Simulation summary

Calculations on GaAl2BP4 [Pm] (-1% biaxial strain in the (001) plane) with HSE06@PBE yield a computed band gap E_g of 1.7 eV.
Calculations on tetragonal LaRhGe₃ (lanthanum rhodium germanide) [I4mm, No. 107] (+2% biaxial strain in the (001) plane, other dimensions held) with MS2 yield a computed band gap E_g of 0.0 eV. As measured, unstrained LaRhGe3 (I4mm) has a band gap of 0 eV (a metal, no gap).
Calculations on trigonal Cs₂NaCl₃ (cesium sodium chloride) [P3̄m1, No. 164] with HSE06@PBE yield a computed band gap E_g of 6.1 eV.
With DFT (r2SCAN), we obtain for rhombohedral Bi₂RuFeO₆ (bismuth ruthenium iron oxide) [R3, No. 146] (+0.8% uniaxial strain along [0001]) a computed band gap E_g of 0.0 eV.
With LAK, we obtain for hexagonal InGa₃N₄ (indium gallium nitride) [P6̄m2, No. 187] a computed band gap E_g of 1.4 eV. Experiment gives InGa3N4 (alloy, P63mc) a band gap of 2.55 eV (film, 105 nm, 295 K, optical transmission).
Calculations on Ag3CuI4 [P-43m] (+2.4% biaxial strain in the (110) plane) with HSE03 yield a computed band gap E_g of 2.2 eV.
Calculations on tetragonal indium(II) sulfide [I4/mcm, No. 140] (+1.5% uniaxial strain along [110]) with DFT (r2SCAN) yield a computed band gap E_g of 0.4 eV. In experiments on unstrained InS (β, orthorhombic, Pnnm), the band gap is 2.07 eV (indirect).
Calculations on tetragonal KYBiTaO₆ [P4mm, No. 99] with HSE06@PBE yield a computed band gap E_g of 3.1 eV.
With DFT (PBEsol), we obtain for aluminium nitride (+1% biaxial strain in the (0001) plane, other dimensions held) a computed band gap E_g of 3.9 eV. Experiment gives unstrained AlN (P63mc) a band gap of 6.02 eV.
With PBE+D4, we obtain for CuAu-I ordered InGaAs₂ a computed band gap E_g of 0.0 eV. Experiment gives Ga0.5In0.5As (alloy, F-43m) a band gap of 0.72 eV (polycrystal, 300 K, direct, n = 5e16 to 2.5e18 cm-3, photoconductivity).
Calculations on GeZnSSe [P-6m2] with PBE0 yield a computed band gap E_g of 1.7 eV.
With HSE06@PBE, we obtain for an isolated sheet of Sn₂CO₂ (+1.5% biaxial strain in its plane) a computed band gap E_g of 2.1 eV.
Calculations on cubic Tl₂InBiF₆ (thallium indium bismuth fluoride) [Fm3̄m, No. 225] with DFT (PBEsol) yield a computed band gap E_g of 0.3 eV.
Calculations on FeB-type titanium monosilicide (+2% uniaxial strain along [010]) with DFT (PBEsol) yield a computed band gap E_g of 0.0 eV. In the lab, unstrained TiSi (Pnma) shows a band gap of 0 eV (metallic, no gap).
With DFT (PBEsol), we obtain for monoclinic W₂MoCrC₄ (tungsten molybdenum chromium carbide) [Cm, No. 8] a computed band gap E_g of 0.0 eV.
Calculations on trigonal ZrSnS₄ (zirconium tin sulfide) [P3̄m1, No. 164] with GW (G0W0@PBE) yield a computed band gap E_g of 1.6 eV.